Calculated properties

[r2SCAN] Co2Pd2Ni (I4mm): cell volume per atom = 12.5 Å^3/atom
[r2SCAN] GeBi2S4 (I-4m2): cell volume per atom = 24.6 Å^3/atom
[MACE-MPA-0 (machine-learned potential)] Fe2PtNiN (P4/mmm), at 5 GPa: cell volume per atom = 10.9 Å^3/atom
[PBEsol] TaNb3As2P2 (Cm): cell volume per atom = 16.3 Å^3/atom
[MACE-MPA-0 (machine-learned potential)] Y5Cu4Ga (P4/mmm), at 1 GPa: cell volume per atom = 21.4 Å^3/atom
[MACE-MPA-0 (machine-learned potential)] Ta3Ag2 (I4/mmm): cell volume per atom = 17.9 Å^3/atom
[PBEsol] Zr4GaSiC2 (P-6m2), +2.4% biaxial strain in the (10-10) plane: cell volume per atom = 16.8 Å^3/atom
[rev-vdW-DF2] BiN2F5 (Immm), +1.5% biaxial strain in the (100) plane: cell volume per atom = 18.4 Å^3/atom
[GFN1-xTB (tight binding)] Pt7Al (Fm-3m): cell volume per atom = 16.3 Å^3/atom
[PBEsol+U] ZnPtF6 (R-3): cell volume per atom = 11.9 Å^3/atom; vs measured: volume 12.37 Å³/atom (diffraction)
[PBEsol] Na2Cu2CrTe4 (C2/m): cell volume per atom = 23.5 Å^3/atom
[Stillinger-Weber (force field)] Cd4S2SeTe (P3m1): cell volume per atom = 27.6 Å^3/atom